HSE12s run on AsAu2Se [R-3m] finished: cell volume per atom = 19.7 Å3/atom
r2SCAN run on Mo2Ir3Co3 [P-6m2] finished: cell volume per atom = 13.3 Å3/atom
r2SCAN run on Cs2BiSbO4 [C2] finished: cell volume per atom = 24.3 Å3/atom
r2SCAN run on Al2In3P5 [R3m], -1% biaxial strain in the (11-20) plane finished: cell volume per atom = 23.2 Å3/atom
PBEsol run on Sr3PtAl2InSb2 [Amm2] finished: cell volume per atom = 25.8 Å3/atom
r2SCAN run on CeCu2Sn2 [I4/mmm] finished: cell volume per atom = 21.3 Å3/atom
PBEsol run on Ag12InSn2 [I4/m] finished: cell volume per atom = 17.7 Å3/atom
MACE-MPA-0 (machine-learned potential) run on GaAl4Sb2As3 [I-4m2] finished: cell volume per atom = 25.7 Å3/atom
vdW-DF3-opt1 run on C4H3F2N [Pbca] finished: cell volume per atom = 9.7 Å3/atom [lab value: volume = 10.40 Å³/atom (120 K, diffraction)]
HSE06 run on Br2Cl2Cs2F2Si [Fmmm] finished: cell volume per atom = 31.5 Å3/atom
r2SCAN run on Cd2Zn4S2TeSe3 [Cm], +2% uniaxial strain along [001] finished: cell volume per atom = 24.7 Å3/atom
N12 run on TlSe-type GaInSe2, at 0.5 GPa finished: cell volume per atom = 24.7 Å3/atom
r2SCAN+rVV10 run on CdI2-type NiO2 finished: cell volume per atom = 9.6 Å3/atom
SevenNet-l3i5 (machine-learned potential) run on NaNdO2 [R-3m] finished: cell volume per atom = 15.8 Å3/atom
SevenNet-0 (machine-learned potential) run on TaCu3Al2 [P63/mmc] finished: cell volume per atom = 13.9 Å3/atom
PBEsol run on InPt2 [P6_3/mmc], -2% biaxial strain in the (0001) plane finished: cell volume per atom = 16.2 Å3/atom
r2SCAN run on Fr3CuAg2Bi2 [C2/m] finished: cell volume per atom = 39.9 Å3/atom
rev-vdW-DF2 run on C2PbSi [Pmm2] finished: cell volume per atom = 15.7 Å3/atom
MACE-MPA-0 (machine-learned potential) run on Al2O4Zn [P-42m] finished: cell volume per atom = 12.1 Å3/atom [lab value: Al2O4Zn (Fd-3m): volume = 9.44 Å³/atom (diffraction)]
HSE06+D3 run on C2I4O2Pt2 [C2/c], at 6 GPa finished: cell volume per atom = 22.4 Å3/atom
SCAN+rVV10 run on CrMoN4V2 [P-3m1] finished: cell volume per atom = 8.7 Å3/atom
HSE06 run on Mn5Fe [Cm], -1.6% biaxial strain in the (100) plane (remark: doubtful: the cells may differ in a second way, such as a distortion that only some of them made, so their differences needn't come from the stated change) finished: cell volume per atom = 10.0 Å3/atom
r2SCAN run on F3Pu [P6_3/mmc] finished: cell volume per atom = 13.1 Å3/atom
PBEsol run on Al6Ga2Mn [P-62m], -2% uniaxial strain along [0001] finished: cell volume per atom = 15.5 Å3/atom